At the DFT-PBEsol level, ordered AlP₀.₂₅As₀.₇₅ (Pmm2) shows a speed of sound (shear waves, polycrystal) of 3.479 km s⁻¹ and a Debye temperature from elastic constants of 409.7 K.
According to PBE+U, HfMn₃Cs₂F₁₂ (R-3m) has a maximum local spin moment of 4.670 Bohr magnetons.
According to PBE+D3(BJ), ordered In₀.₅Al₀.₅P₀.₅As₀.₅ (Pmm2) (at the lattice parameters of InGaPAs) has a theoretical min. direct gap of 1.115 eV.
At the DFT-PBEsol level, AlTh (Cmcm) ([100] axis strained uniaxially by +1.2%) shows a theoretical band gap of 0.00 eV.
At the DFT-PBE level, B2 TiRu (Pm-3m) shows an elastic stiffness coefficient c44 of 87.52 GPa, a Poisson's ratio ν_H in the Hill approximation of 0.284, a longitudinal wave velocity of the polycrystalline aggregate of 6.529 km s⁻¹, a speed of sound (shear waves, polycrystal) of 3.589 km s⁻¹ and a Debye temperature from elastic constants of 487.1 K.
At the r²SCAN+D3(BJ)-ATM level, ZnSnO₂ (P4mm) (at a pressure of 2 GPa) shows a cell volume per atom of 14.7 Å³/atom.
According to MACE-MPA-0 (machine-learned potential), bismuth scandium oxide (R3c) has a cell volume per atom of 14.2 Å³/atom. Experimentally, BiScO3 (C2) has a volume of 13.73 Å³/atom (diffraction).
According to revPBE, a free-standing 2D crystal of BiSbI₆ (uniaxial Δa/a_0 = +2%, with a the shortest lattice vector) has an ionization potential (IP) of 6.37 eV.
At the PBE+D3(BJ) level, ordered In₀.₅Ga₀.₅S (P-6m2) (+4.5% (0001) biaxial strain, out-of-plane dimension fixed) (remark: without LO-TO splitting) shows a highest Γ-point phonon frequency of 301 cm^-1.
According to MEAM (force field), PdCo (R-3m) (-1.5% biaxial strain in the (0001) plane) (remark: not the ground state) has a cell volume per atom of 12.9 Å³/atom.
At the DFT-PBEsol level, rock salt titanium(III) nitride shows a DOS near E_F (about ±0.2 eV) of 0.399 states/eV per atom, a mean carrier speed at the Fermi energy of 7.360 10⁵ m/s, a modulus of rigidity (Hill average) of 201.8 GPa, a modulus of elasticity (Hill average) of 495.2 GPa, an elastic stiffness coefficient c11 of 644.4 GPa and an elastic stiffness coefficient c12 of 131.2 GPa. As measured, TiN (Fm-3m) has a shear modulus of 210 GPa (polycrystal, 298 K), a Young's modulus of 440 GPa, a C11 of 625 GPa (cubic) and a C12 of 171 GPa (cubic).
At the DFT-PBE level, a sheet of CdZnBr4 shows an average electron effective mass of 0.35 mₑ.
At the DFT (LDA) level, YSiGeNbS₈ (I-4m2) (-3% (001) biaxial strain, out-of-plane dimension fixed) shows a ⟨d_NN⟩ of 2.203 Å, a minimum distance from Nb to its nearest neighbors of 2.467 Å and a maximum distance from Nb to its first-shell neighbors of 2.584 Å.
At the HSE03 level, a sheet of SnPtTe4 (+1.2% biaxial strain in its plane) shows a theoretical band gap of 0.20 eV.
According to DFT-PBEsol, a free-standing 2D crystal of VHfSe₄ (biaxial in-plane strain ε = +4%) has a WF of 5.58 eV.
According to DFT-PBEsol, ZnNaBO₃ (C2/c) has a formation energy per atom of -1.94 eV per atom.
At the DFT-PBE level, Al₉ZnMnW (P-6m2) shows a cell volume per atom of 16.1 Å³/atom.
At the DFT-r2SCAN level, AuSrAs (P6₃/mmc) (-3% isotropic strain within the (10-10) plane) shows a total energy per atom referenced to zero strain of 17.49 meV per atom and a mean in-plane stress (negative in compression) of -3.915 GPa.
According to DFT-PBE, Ta₂TiSi₆ (C222) has a formation energy per atom of -0.52 eV per atom.
At the revPBE+D3(BJ) level, Cd2SSe (P3m1) shows a theoretical min. direct gap of 0.854 eV.
According to DFT-r2SCAN, Al₃Cu₂Pt (Fmm2) (at a pressure of 4.5 GPa) has a cell volume per atom of 13.6 Å³/atom.
At the PET-MAD-S 1.6 (machine-learned potential) level, ordered Sn₀.₅Ge₀.₂₅Si₀.₂₅ (P-4m2) shows a modulus of rigidity (Hill average) of 24.38 GPa, a modulus of elasticity (Hill average) of 63.58 GPa, an elastic stiffness coefficient c11 of 91.44 GPa, an elastic stiffness coefficient c12 of 28.10 GPa, an elastic stiffness coefficient c13 of 43.14 GPa and an elastic stiffness coefficient c33 of 74.99 GPa.
At the LDA (VWN) level, Al4HfZrC5 (R3m) shows a DOS near E_F (about ±0.4 eV) of 0.165 states/eV per atom.
According to DFT-PBE, B2 cobalt monoaluminide ([001] axis strained uniaxially by +0.75%) has a DOS near E_F (about ±0.2 eV) of 0.403 states/eV per atom.